First-principles data

| Crystal | Space group | System | Functional | Remark | Result | experiment |
|---|---|---|---|---|---|---|
| BaNi₃Zn₂ | P6/mmm | - | HSE06 | - | formation energy -0.11 eV/atom | - |
| MgZr₃ (112̄0) surface | R3̄m | film 12.7 angstroms in thickness | r2SCAN | - | work function 3.29 eV | - |
| LiInI4O12 | P-1 | sheet, 2 layers | HSE06+D3 | - | calculated band gap 4.75 eV | bulk LiInI4O12 (P-1): band gap = 4.27 eV (optical diffuse reflectance) |
| Mg₁₄MnGa | P6̄m2 | neutral vacancy on the Mg sublattice (next to 10 Mg and 2 Mn), 48 atoms per supercell | LDA | - | density of states within about 0.4 eV of the Fermi level 0.488 states/eV per atom; spin polarisation near the Fermi level -25.05 %; largest spin moment on one atom 3.560 μB | - |
| SrCr₄Se₈ | R3̄m | - | PBEsol+DMFT | - | largest lasting moment of a d shell in the paramagnet 2.990 μB; largest instantaneous moment of a d shell 3.262 μB | - |
| Zr₇C₂N₅ | P1̄ | neutral H interstitial, 28-site supercell, all Δμ = 0 relative to the elemental phases | r2SCAN+SOC | doubtful: it includes the strain energy of another functional's geometry | formation energy 1.42 eV | - |
| Mg₃CdS₄ | P4̄3m | Tl atom occupying a Cd lattice site, sublattice concentration 1/8 | HSE06 | doubtful: it includes the strain energy of another functional's geometry | substitution energy 1.88 eV | - |
| Cr₄ZnC₂P | P6̄m2 | - | PBEsol | - | density of states within about 0.2 eV of the Fermi level 0.766 states/eV per atom; shear modulus (Hill average) 120.6 GPa; Young's modulus (Hill average) 304.1 GPa; elastic constant C11 363.3 GPa; elastic constant C12 100.2 GPa; elastic constant C13 158.7 GPa | - |
| GeNO₂ | Pm | neutral vacancy on the O sublattice (site 3 of 4), 32-site supercell, all Δμ = 0 relative to the elemental phases | r2SCAN+rVV10 | - | formation energy 3.80 eV | - |
| Mg₅Bi (101̄0) surface | P6̄2m | film 14.4 angstroms in thickness | HSE06 | doubtful: it includes the strain energy of another functional's geometry | surface energy 0.67 J/m2 | - |
| NbW2MoCo8 | P-4m2 | - | BEEF-vdW | - | density of states within about 0.4 eV of the Fermi level 1.599 states/eV per atom; spin polarisation near the Fermi level -17.75 %; largest spin moment on one atom 0.818 μB | - |
| YCu2Ga2 | I4/mmm | neutral Y-on-Ga antisite, 25-atom cell, from the pure elements | r2SCAN | - | formation energy 2.02 eV | - |
| Au₄Cu₄In (100) surface | I4/m | film 8.0 angstroms in thickness | HISS | doubtful: it includes the strain energy of another functional's geometry | surface energy 0.95 J/m2 | - |
| Sn₂HfSiO₆ | R3 | two-dimensional crystal, number of layers: 2 | LDA | doubtful | electron affinity 2.68 eV | - |
| Au₃SnBi₃ | - | thin film exposing the (101̄1) face, roughly 14 angstroms thick, using the ordered phase's crystallographic axes, outermost bismuth atoms replaced by arsenic | PBEsol | - | mean distance to the nearest neighbour 2.707 Å; height between the outermost atoms 10.65 Å; distance from a replaced site to the nearest atom of the rest of the film 2.496 Å | - |
| SrZnC₂N₄ | P2₁/m | S atom occupying a N lattice site (site 2 of 3), sublattice concentration 1/16 | r2SCAN | doubtful | calculated widest gap near the Fermi level 1.260 eV | - |
| CuAgIn₄Sb₂Se₄ | C222 | - | PBEsol | - | volume 28.5 Å³/atom | - |
| KNa2VO4 | - | (100) film, about 14 Å thick (on the ordered crystal's own axes) | PBEsol | - | lattice constant a 5.728 Å; lattice constant b 7.289 Å; mean distance to the nearest neighbour 1.973 Å; height between the outermost atoms 13.28 Å | - |
| SrLaPt₂P₂ | P3̄m1 | - | r2SCAN | - | formation energy -1.41 eV/atom | - |
| pyrochlore Lu₂Zr₂O₇ | Fd3̄m | - | r2SCAN | - | mean electron effective mass 0.60 m_e | - |
| MnNi5Zn6 | Immm | - | PBEsol | - | lowest optical phonon at the zone centre (negative if imaginary) 107.5 cm⁻¹ | - |
| HgO | C2/c | neutral H interstitial, Hg-rich case, periodic cell with 36 atoms | r2SCAN+D3(BJ) | - | formation energy 0.09 eV | - |
| LiNbO3-type ZnGeO3 | R3c | - | r2SCAN | - | lattice constant a 5.016 Å; lattice constant c 13.05 Å | - |
| BaZnO₂ | Pnma | N atom occupying an O lattice site (3-fold site), sublattice concentration 1/16 | r2SCAN+D3(BJ)-ATM | - | net spin moment of the cell 1 μB; largest spin moment on one atom 0.588 μB | - |
| Hf₄RuRh₃ | I4/mmm | Nb atom occupying a Hf lattice site, sublattice concentration 1/16 | r2SCAN | - | lattice constant a 4.513 Å; lattice constant c 13.39 Å; mean distance from the doped site to its 14 nearest neighbours 2.995 Å; change in volume per atom -0.391 % | - |
| chalcopyrite MgGeAs₂ | - | Se atom occupying a Mg lattice site, sublattice concentration 1/10 | r2SCAN | - | lattice constant a 6.028 Å; lattice constant c 10.90 Å; mean distance from the doped site to its 4 nearest neighbours 2.756 Å; change in volume per atom 0.369 % | - |
| Ni₃Cu₂Al₃ | P1̄ | - | r2SCAN | - | lattice constant a 5.024 Å; lattice constant b 6.572 Å; lattice constant c 6.589 Å; density 6.745 g/cm³; mean distance to the nearest neighbour 2.442 Å; shortest distance between two atoms 2.422 Å | - |
| beta-RbCO₂ (010) surface | - | film 22.6 angstroms in thickness | HSE06 | doubtful: it includes the strain energy of another functional's geometry | surface energy 1.63 J/m2 | - |
| W₃SiO₈ | C222 | - | rev-vdW-DF2 | - | density of states within about 0.4 eV of the Fermi level 0.307 states/eV per atom | - |
| Ca₆Pd₂Ge (101̄0) surface | P6̄2m | film 6.7 angstroms in thickness | HSE06 | - | density of states within about 0.2 eV of the Fermi level 0.729 states/eV per atom | - |
| LaPd₂Ga | P6₃/mmc | - | PET-MAD-S 1.6 (machine-learned potential) | - | formation energy -0.90 eV/atom | - |
| H₂FePO₅ | C2/c | - | PBEsol+U | not the ground state | largest spin moment on one atom 4.347 μB | - |